Computed values

[PBEsol] Ca₂K₂PAs in P4mm, No. 99 (remark: without LO-TO splitting): highest zone-center phonon frequency = 244 cm⁻¹
[SevenNet-l3i5 (machine-learned potential)] RbBrF2 in R-3m, -0.75% biaxial strain in the (0001) plane (remark: doubtful: it relaxed to a cell whose proportions differ from the given one's by over 8%; without LO-TO splitting): highest zone-center phonon frequency = 364 cm⁻¹
[PBEsol] K₂RbFrOBr₂ in I4mm, No. 107, at the lattice parameters of FrRbK₂OI₂ (remark: without LO-TO splitting): highest zone-center phonon frequency = 276 cm⁻¹
[PET-OMAD-S (machine-learned potential)] PtV₃N in Pm3̄m, No. 221 (remark: without LO-TO splitting): highest zone-center phonon frequency = 715 cm⁻¹
[SevenNet-0 (machine-learned potential)] Ba2Mg3Al in R-3m (remark: without LO-TO splitting): highest zone-center phonon frequency = 166 cm⁻¹
[PET-OMat-S (machine-learned potential)] YCrF6 in R-3 (remark: without LO-TO splitting): highest zone-center phonon frequency = 607 cm⁻¹
[PET-MAD-S 1.6 (machine-learned potential)] Mo₃W in Immm, No. 71, at the lattice parameters of TiMo₃ (remark: without LO-TO splitting): highest zone-center phonon frequency = 226 cm⁻¹
[PBEsol] CdK₂GeSe₄ in I4̄2m, No. 121 (remark: without LO-TO splitting): highest zone-center phonon frequency = 268 cm⁻¹
[r2SCAN+D3(BJ)] HfNa₂Rb₂Te₄ in C222, No. 21 (remark: without LO-TO splitting): highest zone-center phonon frequency = 236 cm⁻¹
[PET-MAD-S 1.6 (machine-learned potential)] PbHf₂C in P6₃/mmc, No. 194, (0001) plane strained biaxially by +1.5% (remark: without LO-TO splitting): highest zone-center phonon frequency = 553 cm⁻¹
[PBEsol] AgBa₂LiBr₆ in R3, No. 146 (remark: without LO-TO splitting): highest zone-center phonon frequency = 232 cm⁻¹
[r2SCAN+D3(BJ)] Sn₃Ti₂S₇Se₃ in P3m1, No. 156, +1.5% axial strain along [112̄0] at fixed cross-section (remark: without LO-TO splitting): highest zone-center phonon frequency = 367 cm⁻¹
[r2SCAN] AlGaHg₂ in C2/m, No. 12 (remark: without LO-TO splitting): highest zone-center phonon frequency = 223 cm⁻¹
[PBEsol] beta-W, +0.5% axial strain in the [110] direction (remark: without LO-TO splitting): highest zone-center phonon frequency = 254 cm⁻¹
[PBEsol] PbSnS2 in R-3m, +0.5% biaxial strain in the (0001) plane (remark: without LO-TO splitting): highest zone-center phonon frequency = 226 cm⁻¹
[r2SCAN] CrB-type YSi (remark: without LO-TO splitting): highest zone-center phonon frequency = 335 cm⁻¹
[r2SCAN] W₂SO₅ in P4mm, No. 99 (remark: without LO-TO splitting): highest zone-center phonon frequency = 1059 cm⁻¹
[PBEsol] Y₂KF₇ in Cmmm, No. 65, at the lattice parameters of KSc₂F₇ (remark: without LO-TO splitting): highest zone-center phonon frequency = 645 cm⁻¹
[rVV10] PtSn₂S₃Se₃ in Cm, No. 8, (001) plane strained biaxially by +1% (remark: without LO-TO splitting): highest zone-center phonon frequency = 296 cm⁻¹
[SevenNet-l3i5 (machine-learned potential)] BaCoSiO6 in P312 (remark: not the ground state; without LO-TO splitting): highest zone-center phonon frequency = 599 cm⁻¹
[Stillinger-Weber (force field)] Cd₅S₃Te₂ in I4̄m2, No. 119, -0.75% axial strain in the [001] direction (remark: without LO-TO splitting): highest zone-center phonon frequency = 376 cm⁻¹
[r2SCAN] PdTe2 in P-3m1, -2.25% uniaxial strain along [0001], other dimensions held (remark: without LO-TO splitting): highest zone-center phonon frequency = 181 cm⁻¹
[SevenNet-l3i5 (machine-learned potential)] GaBiO₂S in P4mm, No. 99 (remark: without LO-TO splitting): highest zone-center phonon frequency = 473 cm⁻¹
[BEEF-vdW] hexagonal Sb₂Te, (0001) plane strained biaxially by +2% (remark: without LO-TO splitting): highest zone-center phonon frequency = 161 cm⁻¹ [observed: Sb2Te (P-3m1): highest zone-centre phonon = 162 cm⁻¹ (film, Raman at room temperature)]
[HSE06] AlGa₅P₄As₂ in P3m1, No. 156, -1% axial strain in the [112̄0] direction (remark: without LO-TO splitting): highest zone-center phonon frequency = 480 cm⁻¹
[PBEsol] Pd₂ScMg₂ in C2/m, No. 12, +0.8% axial strain in the [001] direction (remark: without LO-TO splitting): highest zone-center phonon frequency = 280 cm⁻¹
[r2SCAN] SnGe₅ in P3m1, No. 156, P = 1.5 GPa (remark: without LO-TO splitting): highest zone-center phonon frequency = 288 cm⁻¹
[PBEsol] Sn₂BaTe₃ in P3̄m1, No. 164 (remark: without LO-TO splitting): highest zone-center phonon frequency = 133 cm⁻¹
[PET-OMat-S (machine-learned potential)] NaHTe in P21/m (remark: without LO-TO splitting): highest zone-center phonon frequency = 1967 cm⁻¹
[PET-MAD-S 1.6 (machine-learned potential)] YCdCsF₆ in P312, No. 149, at the lattice parameters of RbCdYF₆ (remark: without LO-TO splitting): highest zone-center phonon frequency = 466 cm⁻¹
[r2SCAN] AlIn₂N₃ in P3̄m1, No. 164, P = 6 GPa (remark: without LO-TO splitting): highest zone-center phonon frequency = 655 cm⁻¹
[LDA] BaSO₄ in I4₁/amd, No. 141 (remark: without LO-TO splitting): highest zone-center phonon frequency = 1119 cm⁻¹ [observed: BaSO4 (Pnma): highest zone-centre phonon = 1167 cm⁻¹ (Raman)]